1. CoFe2Ir6Zr3 (C2/m, monoclinic): PBEsol density of states within about 0.4 eV of the Fermi level 0.985 states/eV per atom, spin polarisation near the Fermi level -22.75 %, shear modulus (Hill average) 124.6 GPa, Young's modulus (Hill average) 319.6 GPa, highest zone-centre vibration of the computed cell 246.7 cm⁻¹, largest spin moment on one atom 2.012 μB
2. Ba2HfTaO6 (P4/mmm): PBEsol bulk modulus 181 GPa
3. ScAl3N4 (Amm2), +1% biaxial strain in the (010) plane: r²SCAN lattice constant a 3.205 Å, lattice constant b 6.348 Å, lattice constant c 9.103 Å, density 3.262 g/cm³, mean distance to the nearest neighbour 1.921 Å, shortest distance from Sc to its first shell of neighbours 2.034 Å
4. Pb2CsF5 (I4/mmm, tetragonal), +1.6% uniaxial strain along [100]: r²SCAN volume 19.5 Å³/atom
5. CuIrW (P4/nmm, tetragonal), on the lattice of RuIrCu: PBEsol resistivity times mean free path, ρλ (along c) 14.36 10⁻¹⁶ Ω m²
6. AuNiPt4 (P4/mmm, tetragonal): r²SCAN-L computed band gap 0.00 eV
7. IrKTe2 (P-3m1, trigonal): PET-OMAD-S (machine-learned potential) (remark: without LO-TO splitting) top optical phonon 176 cm-1
8. ZnIr2Mo (Cmmm, orthorhombic): LDA (VWN) computed band gap 0.00 eV
9. RbSc2Cl7 (Cmmm), +3% biaxial strain in the (001) plane, other dimensions held: DD-PBE0 computed smallest direct gap 5.059 eV
10. titanium arsenide (P-6m2, hexagonal), -1% biaxial strain in the (0001) plane: MACE-MPA-0 (machine-learned potential) (remark: without LO-TO splitting) top optical phonon 216 cm-1
11. chalcopyrite SnMgP2: r²SCAN energy of formation -0.41 eV/atom
12. Re3TaS4Se4 (P3m1, trigonal): r²SCAN+D3(BJ) net moment 0.11 μB/atom
13. RhCaN (P42/mmc, tetragonal): HSE06 elastic constant C33 89.47 GPa, elastic constant C44 38.62 GPa, Poisson's ratio (Hill average) 0.283, longitudinal speed of sound in a polycrystal 5.889 km/s, transverse speed of sound in a polycrystal 3.239 km/s, elastic Debye temperature 424.1 K
14. InGa2AlP4 (P3m1), on the lattice of InGa2AlAs4: HSEsol computed smallest direct gap 1.413 eV
15. LaYAgCu (P4mm): r²SCAN energy of formation -0.24 eV/atom
16. Pd2TaHf3Sb6 (Fmm2, orthorhombic): PET-MAD-S 1.6 (machine-learned potential) volume 21.7 Å³/atom
17. VNa3O8 (I-42m, tetragonal): r²SCAN (remark: doubtful) hole mass (harmonic mean over directions) 4.578 m_e
18. Al4Pd2SrBa (Amm2, orthorhombic): r²SCAN electron-phonon coupling constant λ 0.366, electrons' mean free path at 300 K 8.120 nm
19. K2H6GeO6 (R-3, rhombohedral): MACE-MPA-0 (machine-learned potential) lowest optical phonon at the zone centre (negative if imaginary) 86.08 cm⁻¹
20. V4Ta2C3N3 (P3m1, trigonal): PBEsol lowest optical phonon at the zone centre (negative if imaginary) 65.36 cm⁻¹, resistivity from phonons at 300 K (in the basal plane) 41.34 μΩ cm, resistivity from phonons at 300 K (along c) 78.16 μΩ cm, electron-phonon coupling constant λ 0.629, electrons' mean free path at 300 K 2.556 nm
21. CuPdCaP2 (I-4m2, tetragonal): PBEsol bulk modulus 116 GPa
22. Al4Cu2PtIr (Cmm2, orthorhombic): WC (remark: doubtful: it includes the strain energy of another functional's geometry) energy of formation -0.62 eV/atom
23. Ge3Si (P-4m2, tetragonal), at 8 GPa: PBEsol lattice constant a 3.865 Å, lattice constant c 5.447 Å, density 5.021 g/cm³, mean distance to the nearest neighbour 2.355 Å, shortest distance from Ge to its first shell of neighbours 2.346 Å, longest distance from Ge to its first shell of neighbours 2.382 Å
24. montroydite (mercuric oxide): LDA volume 15.4 Å³/atom; vs experiment: volume 16.07 Å³/atom (diffraction)